With DFT-LDA, we obtain for epsilon-iron monosilicide in P2₁3, cubic (remark: without LO-TO splitting) a highest Γ-point phonon frequency of 487 cm-1. When it is measured, the highest zone-centre phonon is 454 cm⁻¹ (cubic B20, single crystal, 4 K, far-infrared reflectivity).
Calculations on MnSe₂Zn in P3̄m1, trigonal with PET-OMat-S (machine-learned potential) yield a formation energy of -0.40 eV atom⁻¹.
With DFT (PBEsol), we obtain for ZnN4H8Br2 in C2/m (-1% biaxial strain in the (001) plane) an electron effective mass of 0.58 m₀.
Calculations on Fe₃Ni₈Pt in Pmmm, orthorhombic (under biaxial strain of +1.5% in the (001) plane) with DFT (PBEsol) yield a volume per atom of 11.2 A^3/atom.
With DFT (PBE), we obtain for In2PAs in P-4m2 (at 2 GPa) (remark: doubtful: the gap is so narrow that the bands may be crossed or inverted) a calculated band gap Eg of 0.03 eV.
Calculations on perovskite magnesium metagermanate (under biaxial strain of -0.5% in the (001) plane) with rigid-ion Morse (force field) yield a strain energy per atom of 0.665 meV atom⁻¹ and an avg. in-plane stress (+ = tension) of -2.291 GPa.
Calculations on Sc3CoGe3 in Pnma with DFT (PBE) yield a maximum site-projected spin moment of 0.000 μB.
Calculations on orthorhombic zinc tin nitride in Pna2₁, orthorhombic with SevenNet-0 (machine-learned potential) yield a volume per atom of 14.0 A^3/atom.
Calculations on AlAs₃In₃P in P3m1, trigonal with DFT-LDA yield a calculated direct band gap of 0.277 eV.
With DFT (PBEsol), we obtain for β-quartz GeO2 in P6222 a theoretical density of 3.526 g/cc, an average nearest-neighbor distance ⟨dNN⟩ of 1.736 Å, a unit cell dimension a of 5.381 Å, a c-axis lattice parameter of 5.896 Å and an average of the 4 shortest interatomic distances from the Ge site of 1.736 Å. Measurements on GeO2 (rutile, P42/mnm) find a density of 6.277 g/cm³.
With rSCAN, we obtain for N₃NbTaTi in Imm2, orthorhombic (under biaxial strain of +1.2% in the (010) plane) a DOS near EF (about ±0.2 eV) of 0.353 states/eV per atom.
Calculations on Sc2V in P-6m2 with DFT (r2SCAN) (remark: doubtful: it includes the strain energy of another functional's geometry) yield a formation energy of 0.20 eV atom⁻¹.